DFT (r2SCAN) gives AgRhP<sub>2</sub>O<sub>8</sub> (space group C2/m, no. 12) (+3% biaxial strain in the (001) plane) a cell volume per atom of 12.4 Å^3/atom. GFN1-xTB (tight binding) predicts that ordered In<sub>0.25</sub>Al<sub>0.75</sub>P<sub>0.5</sub>As<sub>0.5</sub> (space group Cmm2, no. 35) has a cell volume per atom of 22.6 Å^3/atom. MACE-MPA-0 (machine-learned potential) gives Zn2Hg2SSe2Te (space group Amm2) a cell volume per atom of 27.8 Å^3/atom. DFT (r2SCAN) gives potassium hexafluoroiridate(V) (KIrF<sub>6</sub>) (space group R-3m, no. 166) a cell volume per atom of 14.9 Å^3/atom. DFT (LDA) gives ZrPb (space group I41/amd) a cell volume per atom of 22.5 Å^3/atom. DFT (r2SCAN) gives Ru<sub>2</sub>Mo<sub>3</sub>Nb<sub>4</sub> (space group P-3m1, no. 164) a cell volume per atom of 16.2 Å^3/atom. DFT (PBEsol) predicts that TaMnPd6 (space group P4/mmm) (at 10 GPa) has a cell volume per atom of 14.0 Å^3/atom. r2SCAN+D4 predicts that MgCa (space group Pnma, no. 62) has a cell volume per atom of 30.6 Å^3/atom. DFT (r2SCAN) predicts that Pd<sub>3</sub>NiGe<sub>4</sub> (space group Pm, no. 6) has a cell volume per atom of 15.5 Å^3/atom. PET-MAD-S 1.6+D3(BJ) (machine-learned potential) gives BClBrI (space group P21/m) (-1% biaxial strain in the (010) plane) a cell volume per atom of 31.2 Å^3/atom. optB88-vdW gives Nb<sub>2</sub>SiSTe (space group P3m1, no. 156) a cell volume per atom of 21.4 Å^3/atom. DFT (PBEsol) predicts that C<sub>4</sub>H<sub>7</sub>I<sub>2</sub>NTe<sub>2</sub> (space group Cc, no. 9) (+3.6% uniaxial strain along [001]) has a cell volume per atom of 16.9 Å^3/atom. DFT (PBEsol) predicts that indium nitride (InN) (space group P-6m2, no. 187) has a cell volume per atom of 13.0 Å^3/atom. In the lab, InN (P63mc) shows a volume of 15.39 Å³/atom (diffraction). MACE-MPA-0 (machine-learned potential) gives CSi<sub>7</sub> (space group P-4m2, no. 115) a cell volume per atom of 17.5 Å^3/atom. DFT (PBEsol) gives Cu<sub>2</sub>CeLa<sub>3</sub>O<sub>8</sub> (space group Amm2, no. 38) a cell volume per atom of 13.6 Å^3/atom. rev-vdW-DF2 predicts that ordered Ga<sub>0.875</sub>Al<sub>0.125</sub>Te<sub>0.25</sub>Se<sub>0.75</sub> (space group P3m1, no. 156) has a cell volume per atom of 26.3 Å^3/atom. SevenNet-0 (machine-learned potential) gives IrMo<sub>3</sub>V<sub>4</sub> (space group P4/mmm, no. 123) a cell volume per atom of 14.3 Å^3/atom. MACE-MPA-0+D3(BJ) (machine-learned potential) gives Na2TlNbO4 (space group I-42m) (-1% biaxial strain in the (110) plane) a cell volume per atom of 16.7 Å^3/atom. DFT (r2SCAN) predicts that CuAg<sub>4</sub>Ba<sub>2</sub>Ge<sub>3</sub> (space group P-4m2, no. 115) (+0.5% biaxial strain in the (001) plane) has a cell volume per atom of 22.8 Å^3/atom. PET-OMat-S (machine-learned potential) gives ordered Sn<sub>0.125</sub>Ge<sub>0.625</sub>Si<sub>0.25</sub> (space group Pmm2, no. 25) a cell volume per atom of 24.3 Å^3/atom. DFT (r2SCAN) gives InPdNiSrSi (space group Pma2, no. 28) a cell volume per atom of 19.4 Å^3/atom. rVV10 gives C12H24N2Se2 (space group P-1) a cell volume per atom of 9.1 Å^3/atom. r2SCAN+rVV10 gives LaRuSn (space group P4/nmm) a cell volume per atom of 24.9 Å^3/atom. DFT (PBEsol) predicts that Pd<sub>2</sub>MgCaSi<sub>2</sub> (space group P-3m1, no. 164) (-0.5% uniaxial strain along [11-20]) has a cell volume per atom of 17.8 Å^3/atom.